Calculated properties

rhombohedral AlBN₂ (R3m), +1% isotropic strain within the (0001) plane; DFT-PBEsol (remark: without LO-TO splitting); highest optical phonon frequency at Γ: 1020 cm-1
anti-ThCr2Si2-type Er2BiO2 (I4/mmm), at 8 GPa; DFT-PBEsol; ΔV/V: -10.68 %
cubic Cu₃KS₄V (P4̄3m); MACE-MPA-0 (machine-learned potential); wavenumber of the lowest-lying optical phonon at the Brillouin zone centre (negative if imaginary): 58.38 cm-1
monoclinic HgTe₆Zn₅ (Cm), (100) in-plane biaxial strain of -3%, no out-of-plane cell relaxation; DFT (LDA); hole eff. mass (directional harmonic avg.): 0.172 m₀
rhombohedral O₆Pb₂TiZr (R3m); rSCAN (remark: doubtful: it includes the strain energy of another functional's geometry); relative energy vs. the P4/mmm polymorph: -42.95 meV atom⁻¹
tetragonal NaO (P4₂/mmc); MACE-MPA-0 (machine-learned potential) (remark: without LO-TO splitting); highest optical phonon frequency at Γ: 334 cm-1 [expt.: NaO (P-62m): highest zone-centre phonon = 794 cm⁻¹ (powder, Raman)]
orthorhombic NbO₄W (Pmn2₁); DFT-PBE; a-axis lattice constant: 2.799 Å; length of lattice vector b: 10.00 Å; unit-cell edge length c: 4.991 Å; ρ_calc: 8.100 g/cm^3; average nearest-neighbor distance: 2.000 Å
delafossite CuO₂Sc (R3̄m); MS2; calculated minimum direct energy gap: 2.213 eV [expt.: optical gap = 3.88 eV (3-layer polytype, powder, UV-vis absorption spectra)]
hexagonal GeW (P6̄m2); DFT-PBEsol; electronic density of states near the Fermi level (within about 0.2 eV): 0.285 states/eV per atom; average Fermi velocity: 4.975 10⁵ m/s; G_H: 108.3 GPa; Hill Young's modulus E_H: 278.2 GPa; second-order elastic constant C11: 288.0 GPa; second-order elastic constant C12: 125.3 GPa
LaTiNO2 (Pmma); DFT-HSE06; calculated E_g: 1.80 eV
orthorhombic OPb (Pmn2₁); r2SCAN0; calculated E_g: 3.58 eV [expt.: OPb (P4/nmm): band gap = 1.94 eV (300 K, optical absorption)]
β-N₄Si₃ (P6₃/m), uniaxial strain ε = +1% along [0001]; DFT-HSE06; calculated E_g: 5.55 eV [expt.: unstrained N4Si3 (amorphous): band gap = 5.0 eV (approximate value)]
GaAlAsSb (R3m); PET-MAD-S 1.6 (machine-learned potential); formation enthalpy: -0.38 eV per atom
monoclinic Ge₃Pd₄Si (Pm); DFT-PBEsol; ρ_calc: 8.985 g/cm^3; average nearest-neighbor distance: 2.473 Å; a-axis lattice constant: 5.714 Å; length of lattice vector b: 3.502 Å; unit-cell edge length c: 6.203 Å; conventional unit-cell parameter β: 90.06 °
Ru3Co2Ni (P-3m1); SevenNet-0 (machine-learned potential); G_H: 40.03 GPa; Hill Young's modulus E_H: 113.9 GPa; second-order elastic constant C11: 325.3 GPa; second-order elastic constant C12: 218.3 GPa; second-order elastic constant C13: 190.3 GPa; second-order elastic constant C33: 352.1 GPa
rhombohedral In₂SeTe (R3m); r2SCAN+D3(BJ); volume per atom: 32.3 Å^3/atom